PBEsol predicts that Ba2B10O17 [P-1] (remark: it relaxed far from the starting structure) has an a of 6.731 Å, a lattice constant b of 9.938 Å, a c-axis length of 10.160 Å, a lattice angle α of 75.55 degrees, a ∠(a, c) of 82.57 degrees and a unit-cell parameter γ of 72.65 degrees. Experimentally, Tb4GaSbS9 (Aea2) has a = 13.53, b = 13.85, c = 14.05 Å (293 K, diffraction, on the paper's own axes). r2SCAN predicts that Tb4GaSbS9 [Aea2] has an a of 13.536 Å, a lattice constant b of 13.891 Å and a c-axis length of 14.149 Å. When C (Fd-3m) is measured, a = 3.567 Å (diamond, 300 K). RPBE gives cubic diamond (C) an a of 3.589 Å. In the lab, SnCoTi (F-43m) shows a = 6.009 Å (diffraction). vdW-DF-cx predicts that half-Heusler SnCoTi has an a of 5.880 Å. Experiment gives Zn2BaAs2 (Pnma) a = 10.01, b = 4.246, c = 10.91 Å (diffraction, on the paper's own axes). PBE+D3 gives alpha-Zn2BaAs2 an a of 9.906 Å, a lattice constant b of 4.215 Å and a c-axis length of 10.840 Å. In experiments on Mg2Si (Fm-3m), a = 6.351 Å. revPBE predicts that Mg2Si [Fm-3m] has an a of 6.409 Å. HSE06 gives K2B4O7 [P-1] an a of 6.509 Å, a lattice constant b of 9.702 Å, a c-axis length of 10.440 Å, a lattice angle α of 89.14 degrees, a ∠(a, c) of 77.38 degrees and a unit-cell parameter γ of 78.95 degrees. HSEsol gives Mo3K2O10 [C2/c] an a of 14.037 Å, a lattice constant b of 7.974 Å, a c-axis length of 8.782 Å and a ∠(a, c) of 98.93 degrees. Experimentally, CrSi (P213) has a = 4.607 Å. vdW-DF3-opt2 gives FeSi-type CrSi an a of 4.574 Å. Experiment gives CuTe (Pmmn) a = 3.155, b = 4.092, c = 6.956 Å (diffraction, on the paper's own axes). r2SCAN+D3 gives vulcanite CuTe an a of 3.215 Å, a lattice constant b of 3.974 Å and a c-axis length of 7.006 Å. In experiments on SrGe2 (P-3m1), a = 4.104, c = 5.165 Å (experimental value quoted from Evers et al.). HSE06 gives SrGe2 [P-3m1] an a of 4.116 Å and a c-axis length of 5.202 Å. When Li2SO4·H2O (P21) is measured, a = 5.455, b = 4.869, c = 8.176 Å (diffraction, on the paper's own axes). HSE06 gives Li2SO4·H2O [P2_1] an a of 5.500 Å, a c-axis length of 8.199 Å and a ∠(a, c) of 107.32 degrees. When Eu3Fe5O12 (Ia-3d) is measured, a = 12.52 Å (garnet, 298 K). revPBE+D3 predicts that Eu3Fe5O12 [Ia-3d] has an a of 12.489 Å. When Sc (P63/mmc) is measured, a = 3.31, c = 5.28 Å (hexagonal). MS2 gives hcp Sc [P6_3/mmc] an a of 3.286 Å and a c-axis length of 5.307 Å. optB86b-vdW gives Tl4Ta2S11 [P-1] an a of 7.757 Å, a lattice constant b of 8.852 Å, a c-axis length of 13.279 Å, a lattice angle α of 72.94 degrees, a ∠(a, c) of 88.66 degrees and a unit-cell parameter γ of 85.93 degrees. In the lab, BP (F-43m) shows a = 4.538 Å (zinc blende, single crystal, 100 K, single-crystal XRD). revTPSS predicts that zinc-blende BP [F-43m] has an a of 4.529 Å.